DFT results

Compound	Space group	Case	Theory	Remark	Result	observed
InGaSe₂	-	2D sheet	PBE	-	directional harmonic mean hole mass ⟨1/mh*⟩⁻¹ 2.700 m_e	-
GeSi4C5	R3m	B substituting for Si (site 2 of 4), 1 in 16	PBE	-	lattice constant a 3.106 Å; length of lattice vector c 38.26 Å; mean distance between the dopant and its 4 nearest neighbours 1.782 Å; volume change per atom -1.632 %	-
B1 KF	-	(0 0 1) surface, 5.3 Å thick	HSE06@PBE	-	conduction band minimum below the vacuum level 0.7 eV	-
CsAs₄F₁₃	I4̄	point defect O_F (site 2 of 4), 1-in-26 replacement	PBE	-	total spin magnetic moment of the cell 1 μ_B; largest local spin magnetic moment μ_spin 0.470 μ_B	-
Sc₃NTe₃	P6̄2m	point defect C_N, 1-in-4 replacement	PBEsol	-	lattice constant a 7.077 Å; length of lattice vector c 3.801 Å; mean distance between the dopant and its 3 nearest neighbours 2.026 Å; volume change per atom -0.224 %	-
hexagonal La₂O₃	P3̄m1	neutral point defect Cuᵢ, +2% biaxial strain in the (0001) plane, 30-atom supercell	PBE	doubtful: the moment doesn't fit the electron count, so bands are partly filled on this k-mesh	total spin magnetic moment of the cell 0.777 μ_B; largest local spin magnetic moment μ_spin 0.142 μ_B	-
Mn₂NiPtCl₈	-	2D sheet	revPBE	not the ground state	conduction band minimum below the vacuum level 5.8 eV	-
Ni₂Au	C2/m	-	MACE-MPA-0 (machine-learned potential)	-	formation energy 0.2 eV atom⁻¹	-
In₂PAs	I4̄2d	-	MACE-MPA-0 (machine-learned potential)	-	minimum optical phonon frequency ω_min at the Γ point (imaginary modes negative) 63.76 cm⁻¹	-
HgZnBiBr	P3m1	(112̄0) surface, 4.7 Å thick	PBE+D3(BJ)	doubtful: it includes the strain energy of another functional's geometry	surface energy σ 0.2 J m⁻²	-
Pb3Si2C	I-4m2	neutral Pb vacancy (next to 4 Si), 30-atom cell, from the pure elements	r2SCAN+SOC	doubtful: it includes the strain energy of another functional's geometry	formation energy E_f 0.6 eV	-
ilmenite-type MgSnO₃	-	(0001) surface, 9.4 Å thick	PBEsol	-	calculated minimum direct band gap 3.162 eV	-
ZnGa₂O₄ spinel	-	neutral point defect Vac_Ga, supercell size: 28 atoms	r²SCAN	-	total spin magnetic moment of the cell 3 μ_B; largest local spin magnetic moment μ_spin 0.401 μ_B	-
TiMoN	I4₁md	(1 1 0) surface, 4.4 Å thick	optB88-vdW	-	WF 3.9 eV	-
silver subfluoride (Ag₂F)	-	-	PET-MAD-S 1.6 (machine-learned potential)	-	mean atomic volume 15 Å^3/atom	volume 14.56 Å³/atom (diffraction)
alpha-Ga₂O₃	R3̄c	-	LDA	-	mean atomic volume 10 Å^3/atom	Ga2O3 (C2/m): volume 10.44 Å³/atom (273 K, diffraction)